Calculated properties

Q: What does DFT (r2SCAN) give for orthorhombic Sr2Na2AsPO8 in Amm2, no. 38?
A: The volume is 14.6 Å3/atom.

Task: estimate the r2SCAN+rVV10 result for tetragonal MgMnO2 in P4/mmm, no. 123 (remark: not the ground state).
Answer: volume 10.2 Å3/atom

Q: What does hybrid DFT (HSE06) give for orthorhombic La2Pd2ZnHgGa4 in C222, no. 21?
A: The volume is 20.4 Å3/atom.

Q: What does DFT (r2SCAN) give for Sr2NiP in Amm2?
A: The volume is 25.4 Å3/atom.

Task: estimate the DFT-LDA result for tetragonal In2SbN in P-4m2, no. 115.
Answer: volume 23.4 Å3/atom

Q: What does CAM-B3LYP give for tetragonal Ga2GeTe in I-42d, no. 122 (+2% (001) biaxial strain)?
A: The volume is 27.4 Å3/atom.

Q: What does EAM (force field) give for tetragonal Pd4PtAg4 in I4/mmm, no. 139 (+2% [001] uniaxial strain)?
A: The volume is 15.6 Å3/atom.

Task: estimate the r2SCAN+SOC result for orthorhombic Ti2NbSn in Cmcm, no. 63.
Answer: volume 18.0 Å3/atom

Q: What does HISS give for Cd4SSe2Te in Pmm2?
A: The volume is 29.0 Å3/atom.

Task: estimate the hybrid DFT (HSE06) result for hexagonal WRh3 in P63/mmc, no. 194.
Answer: volume 13.8 Å3/atom
Measurements on it find a volume of 14.00 Å³/atom (diffraction).

Q: What does DFT-LDA give for rhombohedral Ge2BiSbTe5 in R3m, no. 160?
A: The volume is 29.8 Å3/atom.

Task: estimate the hybrid DFT (HSE06) result for trigonal Nb4W5 in P-3m1, no. 164.
Answer: volume 16.6 Å3/atom